DFT results

With MACE-MPA-0 (machine-learned potential), we obtain for Sc2InN3 (space group P-3m1) a cell volume per atom of 12.0 Å^3/atom.

With SevenNet-0 (machine-learned potential), we obtain for FeBi2SnO6 (space group R3) a cell volume per atom of 14.0 Å^3/atom.

With r²SCAN, we obtain for Sr2AuC (space group Cmcm) a cell volume per atom of 25.3 Å^3/atom.

Calculations on ZrRuP (space group Pnma) (+1% uniaxial strain along [001]) with SCAN yield a near-Fermi-level density of states (DOS, window half-width ≈ 0.4 eV) of 0.516 states/eV per atom.

With GGA-PBE, we obtain for Cs6OBr4 (space group R-3c) ((0001)-plane biaxial strain: +0.8%) a theoretical minimum direct band gap of 1.854 eV.

Calculations on Nb2CuAl (space group Pmmm) with WC yield a formation energy of -0.13 eV/atom.

Experiment gives HgO (P3221) a formation enthalpy of -21.4 kcal/mol (hexagonal, 298 K). With SevenNet-0 (machine-learned potential), we obtain for HgO (space group P3221) (remark: doubtful: it includes the strain energy of another functional's geometry) a formation energy of -0.30 eV/atom.

With SevenNet-0 (machine-learned potential), we obtain for CaTa2O6 (space group Fm-3m) a Voigt–Reuss–Hill shear modulus of 104.4 GPa, a Hill-averaged Young's modulus of 267.4 GPa, an elastic stiffness constant C11 of 452.5 GPa, an elastic stiffness constant C12 of 78.90 GPa, an elastic stiffness constant C44 of 69.21 GPa and a Voigt-Reuss-Hill Poisson ratio ν_VRH of 0.281.

Calculations on Ba2LaTaO6 (space group R-3) ((0001)-plane biaxial strain: +3%) with GGA-PBE yield a length of lattice vector a of 6.372 angstrom, a cell parameter along the c axis of 14.53 angstrom, a ρ_calc of 6.733 g/cm^3, an average nearest-neighbor distance of 2.231 angstrom, a shortest Ta–X distance (X in the first shell) of 2.034 angstrom and a maximum distance from Ta to its first-shell neighbors of 2.034 angstrom.

Calculations on LuGaO3 (space group P63/mmc) with RPBE yield an electron effective mass m* of 0.33 m₀.

With SevenNet-0 (machine-learned potential), we obtain for In4O4SeS (space group P-6m2) (+1% (0001) biaxial strain, out-of-plane dimension fixed) a ΔE vs. the undeformed cell of 2.496 meV per atom and an average in-plane normal stress (+ tensile, − compressive) of 2.461 GPa.

With LDA, we obtain for MnFeGe (space group P63/mmc) ((0001)-plane biaxial strain: -1%) a net magnetization of 0.83 μB per atom.

Calculations on ordered In0.5Ga0.5Se (space group P4/mmm) ((001)-plane biaxial strain: +1.5%) with GGA-PBEsol yield a wavenumber of the lowest-lying optical phonon at the Brillouin zone centre (negative if imaginary) of 48.51 cm⁻¹.

With BLYP, we obtain for Fe5NiSnGe (space group Amm2) a theoretical band gap Eg of 0.00 eV.

With GGA-PBE, we obtain for ordered GaP0.8As0.2 (space group Imm2) a cell volume per atom of 21.4 Å^3/atom.

Calculations on SnGeSe2 (space group R-3m) (+1% biaxial strain in the (0001) plane) with GGA-PBEsol yield a ΔE vs. the undeformed cell of 1.220 meV per atom and an average in-plane normal stress (+ tensile, − compressive) of 0.897 GPa.

Calculations on Au3In4Sn2 (space group P-3m1) (+1.5% uniaxial strain along [0001]) with r²SCAN yield a length of lattice vector a of 4.629 angstrom, a cell parameter along the c axis of 11.79 angstrom, a ρ_calc of 9.770 g/cm^3, an average nearest-neighbor distance of 2.858 angstrom, a shortest Sn–X distance (X in the first shell) of 2.879 angstrom and a maximum distance from Sn to its first-shell neighbors of 2.900 angstrom.

With GGA-PBEsol, we obtain for Mn2SiO4 (space group Fd-3m) (cell parameters taken from Co2SiO4) a net magnetization of 1.30 μB per atom.

With rSCAN, we obtain for Sb3AsS3 (space group R3m) (on the lattice of Tl3AsS3) a theoretical minimum direct band gap of 1.365 eV.

When TiZrO4 (alloy, Pbcn) at ambient pressure is measured, the band gap is 3.65 eV (diffuse reflectance at room temperature). With GGA-PBEsol, we obtain for TiZrO4 (space group R-3m) (at 20 GPa) a theoretical minimum direct band gap of 1.917 eV.

Measurements on unstrained Ru2B3 (P63/mmc) find a volume of 9.36 Å³/atom (diffraction). Calculations on Ru2B3 (space group P63/mmc) (+2% biaxial strain in the (10-10) plane) with vdW-DF2 yield a cell volume per atom of 10.4 Å^3/atom.

With Stillinger-Weber (force field), we obtain for CdZn5S6 (space group P3m1) a cell volume per atom of 20.6 Å^3/atom.

With GGA-PBEsol, we obtain for an atomically thin sheet of TiSnSe4 (under an in-plane biaxial strain of -0.75%) a wavenumber of the lowest-lying optical phonon at the Brillouin zone centre (negative if imaginary) of 18.82 cm⁻¹.

Calculations on wurtzite BeTe (space group P63mc) with GGA-PBE yield a Voigt–Reuss–Hill shear modulus of 40.05 GPa, a Hill-averaged Young's modulus of 97.13 GPa, an elastic stiffness constant C11 of 114.3 GPa, an elastic stiffness constant C12 of 32.18 GPa and an elastic stiffness constant C13 of 20.56 GPa.

When CuInSe2 (I-42d) is measured, the volume is 24.29 Å³/atom (diffraction). With GGA-PBEsol, we obtain for CuAu-type CuInSe2 a cell volume per atom of 24.1 Å^3/atom.

With r²SCAN, we obtain for InGaS3 (space group R3c) (+3% (0001) biaxial strain, out-of-plane dimension fixed) a ΔE vs. the undeformed cell of 22.23 meV per atom and an average in-plane normal stress (+ tensile, − compressive) of 5.379 GPa.

As measured, NiSi (Pnma) has a volume of 12.10 Å³/atom (diffraction). Calculations on NiSi (space group Fm-3m) with GGA-PBE yield a cell volume per atom of 13.3 Å^3/atom.

Calculations on CdS (space group P63mc) (on the lattice of CdSe) with GGA-PBEsol yield a wavenumber of the lowest-lying optical phonon at the Brillouin zone centre (negative if imaginary) of 47.22 cm⁻¹.

Calculations on BAlP2 (space group P3m1) with MS2 yield a hole effective mass mh* harmonically averaged over directions of 0.431 m₀.

Calculations on Rb2WHgF6 (space group Fm-3m) with GGA-PBEsol yield a ρ_calc of 4.969 g/cm^3, an average nearest-neighbor distance of 2.350 angstrom, a length of lattice vector a of 9.636 angstrom and an average distance from the W site to its 6 nearest neighbors of 1.969 angstrom.

Calculations on HfV3O8 (space group Cm) with PET-OMat-S (machine-learned potential) (remark: without LO-TO splitting) yield a top zone-centre optical mode of 870 cm⁻¹.

With r²SCAN, we obtain for Pb3Ge3Si4 (space group Imm2) a near-Fermi-level density of states (DOS, window half-width ≈ 0.2 eV) of 0.184 states/eV per atom.